CeZn5 (P6/mmm): calculated and measured properties

Lattice constant a. Measurements give 5.42 Å (hexagonal), 5.43 Å (diffraction) and 5.416 Å (diffraction). Calculations give 5.262 Å with PBEsol.

Lattice constant c. Experiment gives 4.17 Å (hexagonal) and 4.28 Å (diffraction). Calculations give 4.18 Å with PBEsol.

Volume. Experiment gives 18.06 Å³/atom (diffraction) and 18.21 Å³/atom (diffraction). Calculations give 17.08 Å³/atom with r2SCAN+rVV10, 17.44 Å³/atom with r2SCAN, 16.71 Å³/atom with PBEsol, 17.74 Å³/atom with MACE-MPA-0 (machine-learned potential) and 17.84 Å³/atom with PET-OMat-S (machine-learned potential).